Simulation summary

At the r2SCAN level, Pb10S8TeSe (P-1) (remark: doubtful) shows an electron effective mass m* of 0.18 m₀.
At the PBE+D3 level, BiSrBa (100) (Imm2) (7.7 Å slab) (remark: doubtful: it includes the strain energy of another functional's geometry) shows a surface energy of 0.67 J m⁻².
At the revTPSS level, a neutral Mg vacancy in MgO (Fm-3m) (54-atom cell) shows a net spin magnetisation per cell of 2 Bohr magnetons and a max. atomic spin moment ms of 0.165 Bohr magnetons.
At the SevenNet-l3i5 (machine-learned potential) level, AlGa2In2As4P (Cm) shows a ΔHf of -0.34 eV/atom.
At the PBEsol level, SnGeO4 (100) (Cmmm) (12.9 Å slab) shows an EA of 7.17 eV.
At the PET-MAD-S 1.6 (machine-learned potential) level, MoWN2 (100) (Imm2) (5.7 Å slab) shows a surface energy of 2.03 J m⁻².
At the WC level, KO3Br (11-20) (R3m) (5.9 Å slab) shows an IP of 6.64 eV.
At the PBE+D3(BJ) level, a two-dimensional (2D) nanosheet of GaCuSTe (Pm) (1-layer) shows a cleavage energy of 0.44 J m⁻².
At the PBE+SOC level, Ga substituting for Si (site 2 of 6) in Si6C5Ge (Cm) (16.7% Ga) shows a DOS near EF (about ±0.4 eV) of 0.089 states/eV per atom.
At the PBEsol level, a neutral calcium-site vacancy in HfCaO2F2 (R3m) (calculated in a cell of 24 atoms) shows an average displacement of first-nearest-neighbor atoms away from the defect site of 0.115 Å and a largest host-atom relaxation distance of 0.151 Å.
According to r2SCAN, cadmium substituting for gallium in Al2GaSrAs (P3m1) (site fraction 1/6) has a DOS near EF (about ±0.4 eV) of 0.233 states/eV per atom.
According to PBEsol, LaB6 (111) (Pm-3m) (7.2 Å slab) (remark: doubtful) has a DOS near EF (about ±0.2 eV) of 0.112 states/eV per atom.
According to LDA, Zn4Hg3CdSe8 (R3m) (remark: doubtful: so small a gap may close between the k-points) has a theoretical bandgap energy of 0.05 eV.
According to GFN1-xTB (tight binding), zinc-blende SiGe (F-43m) has a G_Hill of 39.45 GPa, an aggregate Young's modulus Y (VRH) of 101.0 GPa, an alloy formation energy referenced to the Fd-3m phases of silicon and germanium of -50.91 meV per atom, a ν_VRH of 0.280, a polycrystalline P-wave velocity of 5.977 km s⁻¹ and a shear sound speed (polycrystalline) of 3.304 km s⁻¹.
At the LDA level, silicon substituting for aluminum in AlSc2YN4 (P2/m) (site fraction 1/4) shows an energy of substitution of 1.90 eV.
According to r2SCAN, a neutral silicon-site vacancy (next to 4 Si) in SnSi3 (R-3m) (Sn-rich limit, 32-atom supercell) has an E_f of 3.49 eV.
According to PBE, In4AlGaAs2Sb4 (Cm) (remark: doubtful: it includes the strain energy of another functional's geometry) has a ΔHf of -0.14 eV/atom.
According to LDA, BiSnSbTe4 (P21/m) (remark: without LO-TO splitting) has a highest phonon wavenumber at q = 0 (without LO–TO splitting) of 154 cm⁻¹.
According to PET-OMAD-S (machine-learned potential), a neutral gold-on-indium antisite (11-fold site) in In6Au4Rb (P-6m2) (pure-element reservoirs, 33-atom supercell) has an E_f of 0.39 eV.
At the MACE-MPA-0 (machine-learned potential) level, NbTaLi2O6 (R3) shows an alloy formation enthalpy from the R3c parent compounds LiNbO3 and LiTaO3 of -5.430 meV per atom.
At the PBEsol level, gallium substituting for lead in A15 PbNb3 (site fraction 1/8) shows a DOS near EF (about ±0.4 eV) of 1.143 states/eV per atom.
Measurements on HgTe (F-43m) find a bulk modulus of 42.3 GPa. According to r2SCAN+D3(BJ)-ATM, zinc-blende HgTe has a bulk elastic modulus of 42 GPa.
According to LDA, GeSi3 (Pmma) has a mean atomic volume of 20.6 Å3/atom.
According to PBEsol+D3(BJ), BaCsI3 (100) (Pnma) (9.1 Å slab) has a theoretical min. direct gap of 3.652 eV.
According to r2SCAN, a two-dimensional (2D) nanosheet of Sn5CdO6 (Pmm2) (1-layer) has a theoretical min. direct gap of 1.797 eV.
According to PBEsol, TeS3 (111) (Im-3m) (4.8 Å slab) has an IP of 5.88 eV.
At the r2SCAN+rVV10 level, the (101) surface of L10 PdPt (P4/mmm) (11.4 Å film) shows a vacuum work function of 5.54 eV.
Experimentally, undoped CrCl3 (R-3) has an optical gap of 1.76 eV (single crystal, low-temperature absorbance). According to HSE06, cobalt substituting for chromium in rhombohedral CrCl3 (site fraction 1/8) has a theoretical largest spacing between adjacent energy levels near the Fermi level of 3.481 eV, a theoretical HOMO-LUMO energy gap ΔEHL of 3.481 eV, a net spin magnetisation per cell of 3 Bohr magnetons and a max. atomic spin moment ms of 3.002 Bohr magnetons.
At the MACE-MPA-0+D3(BJ) (machine-learned potential) level, selenium substituting for iodine in demicheleite-(I) (BiSI) (site fraction 1/8) shows an energy of substitution of 1.34 eV.
At the PBE+D3(BJ) level, a two-dimensional (2D) nanosheet of Sn5MgO6 (Pm) (2 ML) shows an electron effective mass m* of 0.62 m₀.
As measured, InN (P63mc) has an electron affinity of 5.8 eV (approximate value). According to LDA, the (110) surface of InN (F-43m) (8.9 Å film) has an EA of 5.16 eV.
According to r2SCAN, a sheet of Mo4SeS5Te2 (remark: doubtful) has an IP of 5.65 eV.